- BiSeI [P21/m], +0.5% biaxial strain in the (100) plane: r2SCAN+D3(BJ) cell volume per atom 36.2 Å3/atom [expt.: unstrained BiSeI (Pnma): volume 32.34 Å³/atom (293 K, diffraction)]
- RhPtAl2 [P4/mmm, no. 123]: vdW-DF cell volume per atom 14.7 Å3/atom